[DFT-r2SCAN] LiNbOsSn in F-43m (remark: without LO-TO splitting): highest-frequency Γ mode without LO–TO splitting = 404 cm⁻¹
[HSE06+D3(BJ)] NbHfS₄ in P-6m2 (remark: without LO-TO splitting): highest-frequency Γ mode without LO–TO splitting = 405 cm⁻¹
[DFT-HSE06] FrK2TaO4 in I-42m (remark: without LO-TO splitting): highest-frequency Γ mode without LO–TO splitting = 845 cm⁻¹
[HSE06+D3(BJ)] ZnPSe₂S in P-1 (remark: without LO-TO splitting): highest-frequency Γ mode without LO–TO splitting = 575 cm⁻¹
[DFT-PBEsol] SrMgZn₂F₈ in Cmmm (remark: without LO-TO splitting): highest-frequency Γ mode without LO–TO splitting = 495 cm⁻¹
[PET-MAD-S 1.6 (machine-learned potential)] cubic boron monoarsenide in F-43m, -3% uniaxial strain along [001] (remark: without LO-TO splitting): highest-frequency Γ mode without LO–TO splitting = 688 cm⁻¹ [measured: unstrained BAs (zinc blende, F-43m): highest zone-centre phonon 697.7 cm⁻¹ (single crystal, Raman spectroscopy)]
[PET-MAD-S 1.6 (machine-learned potential)] Zr₂Pt₂GaSb in I-42d, at 2 GPa (remark: without LO-TO splitting): highest-frequency Γ mode without LO–TO splitting = 230 cm⁻¹
[PET-OMAD-S (machine-learned potential)] BaInAlGe2 in P3m1 (remark: without LO-TO splitting): highest-frequency Γ mode without LO–TO splitting = 241 cm⁻¹
[rVV10] sulfurous anhydride in P1, at 0.5 GPa (remark: without LO-TO splitting): highest-frequency Γ mode without LO–TO splitting = 1213 cm⁻¹ [measured: SO2 (Aea2) at ambient pressure: highest zone-centre phonon 1322 cm⁻¹ (infrared absorption)]
[optB88-vdW] Mg₅Pd in P-62m (remark: without LO-TO splitting): highest-frequency Γ mode without LO–TO splitting = 310 cm⁻¹
[DFT-HSE06] Mn3Ga2Al in Cmmm (remark: doubtful; without LO-TO splitting): highest-frequency Γ mode without LO–TO splitting = 265 cm⁻¹
[DFT-PBEsol] barium yttrium tantalate in C2/m (remark: without LO-TO splitting): highest-frequency Γ mode without LO–TO splitting = 804 cm⁻¹
[PET-OMAD-S (machine-learned potential)] Pb3CdS4 in C2/m (remark: without LO-TO splitting): highest-frequency Γ mode without LO–TO splitting = 244 cm⁻¹
[DFT-HSE06] ScInW₂N₆ in Pm, -2% biaxial strain in the (100) plane (remark: without LO-TO splitting): highest-frequency Γ mode without LO–TO splitting = 1015 cm⁻¹
[DFT-r2SCAN] VCrO₂ in R-3m, on the lattice of VMoO2 (remark: doubtful; without LO-TO splitting): highest-frequency Γ mode without LO–TO splitting = 643 cm⁻¹
[DFT-PBEsol] Zr3FeZn2 in P4/mmm (remark: without LO-TO splitting): highest-frequency Γ mode without LO–TO splitting = 226 cm⁻¹
[DFT-HSE06] Pb₄SiGe₃ in P3m1 (remark: without LO-TO splitting): highest-frequency Γ mode without LO–TO splitting = 343 cm⁻¹
[DFT-HSE06] YHfN in P-6m2 (remark: without LO-TO splitting): highest-frequency Γ mode without LO–TO splitting = 558 cm⁻¹
[DFT-r2SCAN] aluminum orthoniobate in F-43m (remark: without LO-TO splitting): highest-frequency Γ mode without LO–TO splitting = 1043 cm⁻¹
[DFT-r2SCAN] Ta₂NbIr in Fm-3m (remark: without LO-TO splitting): highest-frequency Γ mode without LO–TO splitting = 239 cm⁻¹
[DFT-PBEsol] In₅GaAs₃PSb₂ in P1, +1.2% biaxial strain in the (010) plane (remark: without LO-TO splitting): highest-frequency Γ mode without LO–TO splitting = 297 cm⁻¹
[MACE-MPA-0 (machine-learned potential)] SrGaBS₄ in P4/nbm (remark: without LO-TO splitting): highest-frequency Γ mode without LO–TO splitting = 595 cm⁻¹
[DFT-PBEsol] CsCl-type PdIn (remark: without LO-TO splitting): highest-frequency Γ mode without LO–TO splitting = 145 cm⁻¹
[MACE-MPA-0 (machine-learned potential)] SnHg₃Se₂Te₂ in Fmm2, on the lattice of SnPb3Se2Te2 (remark: without LO-TO splitting): highest-frequency Γ mode without LO–TO splitting = 175 cm⁻¹